DFT (LDA) run on Hf₄ZrSe₁₀ in C2/m (remark: doubtful) finished: average electron effective mass = 0.45 mₑ
PET-OMAD-S (machine-learned potential) run on GeCSi₁₀ in Cm finished: bulk modulus K = 95 GPa
DFT-PBEsol run on szomolnokite (H2FeSO5) in C2/c, neutral O vacancy (next to 2 H), 36-atom cell (remark: not the ground state) finished: calculated energy of the lowest unoccupied state relative to the highest occupied state = 0.022 eV
DFT-PBEsol run on Mo₃WSe₂Te₆, freestanding sheet (remark: doubtful) finished: work function Φ = 4.5 eV
DFT-PBE run on MgZn3O4 in Pm, neutral O vacancy (site 1 of 4), 32-atom cell, from the pure elements (remark: doubtful: it includes the strain energy of another functional's geometry) finished: formation enthalpy = 3.3 eV
DFT-PBEsol run on Nb₂V₂CN₃ in Imm2 finished: N(E) within ~0.2 eV of EF = 0.495 states/eV per atom
DFT-r2SCAN run on HfZrTi₂O₈ in P2, V_Ti[0] defect (site 2 of 2), simulation box of 24 atoms finished: total magnetization of the cell = 4 μ_B, maximum site-projected spin moment = 0.585 μ_B
DFT-PBE run on MnSb₄, slab cut parallel to the (110) plane, ca. 8 Å thick, outermost antimony exchanged for phosphorus finished: average nearest-neighbor distance = 2.494 angstrom, distance between the outermost atomic planes = 6.311 angstrom, substituent–host nearest-neighbor distance in the film = 2.332 angstrom
DFT (LDA) run on cubic caesium lead chloride finished: cell volume per atom = 34 Å^3/atom; vs experiment: volume 35.22 Å³/atom (diffraction)
rev-vdW-DF2 run on Nb₂Mo₂SSe₇ in P3m1, Mo_Se[0] defect (site 1 of 7), simulation box of 36 atoms finished: average outward movement of the atoms coordinating the defect site = -0.161 angstrom, maximum host-atom displacement = 0.162 angstrom
PET-MAD-S 1.6 (machine-learned potential) run on Pt₂Bi₃Sb in R-3 finished: elastic stiffness c44 = 40.93 GPa
PBE+SOC run on InI in Cmcm, (010) surface, 12.5 Å film finished: electron affinity χ = 3.1 eV
PBEsol0 run on lithium tetrathiophosphate (Li₃PS₄) in I-42m, (100) facet, thickness t = 5.5 Å finished: calculated Eg = 4.5 eV
DFT-PBEsol run on Ta3V3B4 in P2/m, neutral Ta vacancy (12-fold site), 30-atom cell, from the pure elements finished: formation enthalpy = 3.6 eV
PET-MAD-S 1.6 (machine-learned potential) run on β-elemental tin(110) surface in I4₁/amd, thickness t = 4.2 Å finished: E_surf = 0.5 J m-2; vs experiment: Sn (I41/amd): mean surface energy 0.685 J/m² (at the melting point)
PBE+D3(BJ) run on WMoS₂Te₂ in P3m1, V_Mo[0] defect, relative to the pure elements, supercell of 24 atoms finished: formation enthalpy = 4.0 eV